First-principles data

silver(I) selenide in Pn-3m, at 0.5 GPa
functional: MACE-MPA-0 (machine-learned potential)
average volume per atom: 31.0 Å^3/atom
measured: Ag2Se (P212121) at ambient pressure: volume = 19.86 Å³/atom (290 K, diffraction)

Li2TaNbO6 in Fm-3m, at 10 GPa
functional: MACE-MPA-0 (machine-learned potential)
average volume per atom: 12.0 Å^3/atom

LiAgS in P4/nmm
functional: DFT (PBEsol)
average volume per atom: 15.4 Å^3/atom

HfVW in Imma
functional: PET-OMat-S (machine-learned potential)
average volume per atom: 17.3 Å^3/atom

cubic BaTiO3 in Pm-3m
functional: AM05
average volume per atom: 12.6 Å^3/atom
measured: volume = 13.14 Å³/atom (298 K, diffraction)

InCu3O2 in R-3m, +2.4% biaxial strain in the (0001) plane
functional: CHGNet 0.3.0 (machine-learned potential)
average volume per atom: 15.2 Å^3/atom

CoCu3Al3 in R3m, +1.2% biaxial strain in the (0001) plane
functional: DFT (PBEsol)
average volume per atom: 12.8 Å^3/atom

Fe2CoMn in R3m, -0.5% biaxial strain in the (0001) plane
functional: DFT (PBE)
remark: doubtful
average volume per atom: 10.8 Å^3/atom